First-principles data

SnAg<sub>3</sub>K<sub>4</sub>F<sub>14</sub> (R-3m) was studied in r2SCAN, where its calculated electronic band gap equals 0.60 eV. Within HSE06, NbFeCa<sub>2</sub>O<sub>6</sub> (C2/c) is found to have a calculated electronic band gap of 2.40 eV. ScSi<sub>3</sub>N<sub>5</sub> (Pbca) was studied in r2SCAN, where its calculated electronic band gap equals 3.53 eV. Within r2SCAN, W<sub>3</sub>InO<sub>9</sub> (P6mm) (spin-unpolarized) is found to have a calculated electronic band gap of 0.00 eV. Within HSE06, PbSrSb<sub>2</sub>O<sub>8</sub> (P-1) is found to have a calculated electronic band gap of 1.78 eV. Mo<sub>2</sub>HfO<sub>5</sub> (C2/c) was studied in r2SCAN, where its calculated electronic band gap equals 0.00 eV. Within r2SCAN, Cu<sub>2</sub>TaBaAs<sub>3</sub> (P222<sub>1</sub>) is found to have a calculated electronic band gap of 0.00 eV. Within r²SCAN+rVV10, Ge<sub>5</sub>Te<sub>3</sub> (R-3m) is found to have a calculated electronic band gap of 0.00 eV. Ca2MgO3 (Immm) was studied in r2SCAN, where its calculated electronic band gap equals 2.76 eV. VSr<sub>4</sub>O<sub>6</sub> (I4/mmm) was studied in HSE06, where its calculated electronic band gap equals 1.46 eV. spinel CoCr2O4 (Fd-3m) was studied in HSE06, where its calculated electronic band gap equals 3.85 eV. In experiments on it, the band gap is 2.5 eV (single crystal, 10 K, optical conductivity onset from reflectivity). IrY<sub>2</sub>O<sub>5</sub> (P2<sub>1</sub>2<sub>1</sub>2<sub>1</sub>) was studied in r2SCAN, where its calculated electronic band gap equals 0.26 eV. Within HSE06, LiO<sub>2</sub> (Pbca) is found to have a calculated electronic band gap of 2.14 eV. Within r2SCAN, Mn<sub>2</sub>MoTi (Fm-3m) is found to have a calculated electronic band gap of 0.00 eV. TiGa<sub>3</sub>O<sub>6</sub> (C2) was studied in r²SCAN+U, where its calculated electronic band gap equals 1.41 eV. Within r2SCAN, Zr<sub>3</sub>B<sub>2</sub> (P4/mbm) is found to have a calculated electronic band gap of 0.00 eV. Sn<sub>2</sub>Cr<sub>2</sub>S<sub>5</sub> (Pc) was studied in r²SCAN+rVV10, where its calculated electronic band gap equals 0.45 eV. Ti<sub>2</sub>SiO<sub>6</sub> (P222) was studied in r2SCAN, where its calculated electronic band gap equals 2.64 eV. Cd<sub>3</sub>Cs<sub>2</sub>S<sub>6</sub> (C2/c) was studied in HSE06, where its calculated electronic band gap equals 2.84 eV. Ir<sub>2</sub>BiO<sub>6</sub> (P-31m) was studied in HSE06, where its calculated electronic band gap equals 0.76 eV. RhAl<sub>3</sub>O<sub>6</sub> (P2<sub>1</sub>/c) was studied in HSE06, where its calculated electronic band gap equals 3.68 eV. Al<sub>3</sub>FeN<sub>4</sub> (P-42m) was studied in HSE06, where its calculated electronic band gap equals 2.08 eV. CO (Pnma) was studied in HSE06, where its calculated electronic band gap equals 7.32 eV. VCsF<sub>3</sub> (P6<sub>3</sub>mc) was studied in r²SCAN+U, where its calculated electronic band gap equals 3.45 eV. fergusonite NbYO<sub>4</sub> was studied in HSE06, where its calculated electronic band gap equals 5.24 eV. Experimentally, it has a band gap of 4.1 eV. Within evGW0, LiSiBO<sub>4</sub> (Pc) is found to have a calculated electronic band gap of 10.41 eV. FeNaSe<sub>2</sub> (Fddd) was studied in r2SCAN, where its calculated electronic band gap equals 1.00 eV. Within r2SCAN, MgB<sub>2</sub>C<sub>2</sub> (Pnnm) is found to have a calculated electronic band gap of 0.48 eV. BeCd<sub>4</sub>O<sub>5</sub> (P2<sub>1</sub>/c) was studied in r2SCAN, where its calculated electronic band gap equals 0.00 eV. CoNb4SiTe4 (Ibam) was studied in r²SCAN+rVV10, where its calculated electronic band gap equals 0.00 eV. Within r²SCAN+rVV10, Zn<sub>3</sub>Sb<sub>2</sub>P<sub>4</sub> (P2<sub>1</sub>/c) (spin-unpolarized) is found to have a calculated electronic band gap of 0.71 eV. Li<sub>3</sub>B<sub>4</sub>O<sub>6</sub>N (R3) was studied in HSE06, where its calculated electronic band gap equals 8.76 eV.